Computed values

Compound; Symmetry; System; Method; Remark; Result; experiment
Pb4CdSTe4; No. 166; +2% uniaxial strain along [1-100]; r2SCAN0+SOC; -; "calculated min. direct gap 1.080 eV; E_strain -0.117 meV/atom; uniaxial tensile stress (negative in compression) 0.211 GPa"; -
BaLa2Ca3; No. 123; -; HSE06; -; mean atomic volume 45.4 A^3/atom; -
ZnAlAsO; No. 29; -; evGW@r2SCAN; -; calculated VBM–CBM gap 1.80 eV; -
BaC2N2Se2; C2/c; -; PBEsol; -; mean atomic volume 22.6 A^3/atom; -
La2Pd2PBiO2; No. 99; -; PBEsol; -; mean atomic volume 19.1 A^3/atom; -
Sn3Si2; No. 44; -1% uniaxial strain along [010]; SevenNet-l3i5 (machine-learned potential); -; lowest Γ-point phonon frequency excluding acoustic modes (imaginary reported as negative) 34.33 1/cm; -
La3ZnIn2; P4/mmm; +0.75% biaxial strain in the (001) plane; PBEsol; -; lowest Γ-point phonon frequency excluding acoustic modes (imaginary reported as negative) 61.28 1/cm; -
Bi2STeCl2; No. 156; +2% uniaxial strain along [0001], other dimensions held; PET-MAD-S 1.6+D3(BJ) (machine-learned potential); without LO-TO splitting; highest phonon wavenumber at q = 0 (without LO–TO splitting) 252 1/cm; -
Hg2Zn4S3Se3; No. 156; -; Stillinger-Weber (force field); -; "G_Hill 28.12 GPa; polycrystalline Young's modulus (Hill) 74.78 GPa; elastic stiffness c11 112.0 GPa; elastic stiffness c12 54.19 GPa; elastic stiffness c13 51.86 GPa; elastic stiffness c33 119.5 GPa"; -
CaLaPdCu; No. 38; -; WC; -; "electronic density of states near the Fermi level (within about 0.2 eV) 0.700 states/eV per atom; mean Fermi speed 3.785 10⁵ m/s"; -
NaCaLaF6; P3; -1% biaxial strain in the (0001) plane; DD-RSH-CAM; -; calculated VBM–CBM gap 13.52 eV; -
Zn3Cd2S2Te3; Cm; -; PET-MAD-S 1.6 (machine-learned potential); -; enthalpy of formation -0.69 eV per atom; -
Co2FeAl; Fm-3m; -2.4% uniaxial strain along [001]; LDA; -; "electronic density of states near the Fermi level (within about 0.2 eV) 0.544 states/eV per atom; mean Fermi speed 3.519 10⁵ m/s; spin polarization near the Fermi level -19.08 %; largest local spin magnetic moment μ_spin 2.533 μB; E_strain 3.801 meV/atom; uniaxial tensile stress (negative in compression) -4.479 GPa"; CoFe0.5Al0.5 (Pm-3m): ordered moment 2.68 μB (film, 10 nm, for Fe, 300 K, XMCD sum rules)
LiZnSH; No. 166; -; optB88-vdW; -; effective mass of electrons 0.61 mₑ; -
PtSeO4; No. 82; on the lattice of PtSO4; M06-SX; -; calculated VBM–CBM gap 3.52 eV; -
Cd2HgZnTe4; No. 156; -; PET-MAD-S 1.6+D3(BJ) (machine-learned potential); -; bulk modulus B 42 GPa; -
Cu3Ga2; No. 12; -; PET-OMAD-S (machine-learned potential); -; bulk modulus B 114 GPa; -
LiAgGeO3; No. 19; -; PBEsol; doubtful: the cell and its end members may not have kept one structure; alloy formation enthalpy from the P212121 parent compounds Ag2GeO3 and Li2GeO3 -2.980 meV/atom; -
InAl2P2As; No. 44; -; PET-OMAD-S (machine-learned potential); without LO-TO splitting; highest phonon wavenumber at q = 0 (without LO–TO splitting) 426 1/cm; -
Pb4S6SeTe; No. 160; on the lattice of Sn4S6SeTe; HSE06; -; calculated VBM–CBM gap 0.00 eV; -
HgZn3S4; P3m1; -; r²SCAN; -; "lowest Γ-point phonon frequency excluding acoustic modes (imaginary reported as negative) 29.66 1/cm; average lattice thermal conductivity at 300 K 3.357 W/m·K; κ_L perpendicular to c at 300 K 4.218 W/m·K"; -
HfZnCuAl; No. 216; -; HISS; -; "G_Hill 45.88 GPa; polycrystalline Young's modulus (Hill) 122.7 GPa; elastic stiffness c11 168.4 GPa; elastic stiffness c12 104.7 GPa; elastic stiffness c44 58.59 GPa; isotropic Poisson ratio (VRH) 0.338"; -
Li4CuNBrCl; No. 44; +1% biaxial strain in the (010) plane; r²SCAN; -; "E_strain 1.163 meV/atom; mean biaxial stress (tension positive) 1.115 GPa"; -
GeSi4C5; No. 44; -; GFN1-xTB (tight binding); doubtful; hole effective mass (harmonic mean over directions) 0.703 mₑ; -